Calculated properties

[r2SCAN meta-GGA] Sr3CaZn4O8 (Pm): lattice constant a = 5.795 Å, lattice constant b = 3.305 Å, lattice constant c = 11.21 Å, density = 5.355 g/cm³, mean distance to the nearest neighbour = 2.104 Å, β of the conventional cell = 90.96 °
[DFT (PBEsol)] chromium titanium aluminium carbide (P6_3/mmc), +1% [0001] uniaxial strain: lattice constant a = 2.873 Å, lattice constant c = 17.85 Å, density = 5.279 g/cm³, mean distance to the nearest neighbour = 2.100 Å, shortest distance from C to its first shell of neighbours = 1.946 Å, longest distance from C to its first shell of neighbours = 2.128 Å [measured: unstrained TiCr2AlC2 (P63/mmc): density = 5.04 g/cm³ (ceramic); unstrained TiCr2AlC2 (P63/mmc): a = 2.926, c = 17.867 Å (295 K, powder X-ray diffraction)]
[DFT (PBEsol)] Eu2AgAuAs2 (P-6m2), +3% [1-100] uniaxial strain: lattice constant a = 4.531 Å, lattice constant c = 7.761 Å, density = 9.315 g/cm³, mean distance to the nearest neighbour = 2.787 Å, shortest distance from Eu to its first shell of neighbours = 3.200 Å, longest distance from Eu to its first shell of neighbours = 3.311 Å
[r2SCAN+D3(BJ)] CS14 (R-3m), under an applied pressure of 1.5 GPa: lattice constant a = 10.39 Å, lattice constant c = 11.17 Å, density = 2.200 g/cm³, mean distance to the nearest neighbour = 1.953 Å, shortest distance from C to its first shell of neighbours = 1.551 Å, longest distance from C to its first shell of neighbours = 1.551 Å [measured: CS14 (R-3m) at ambient pressure: a = 10.668, c = 11.551 Å (diffraction)]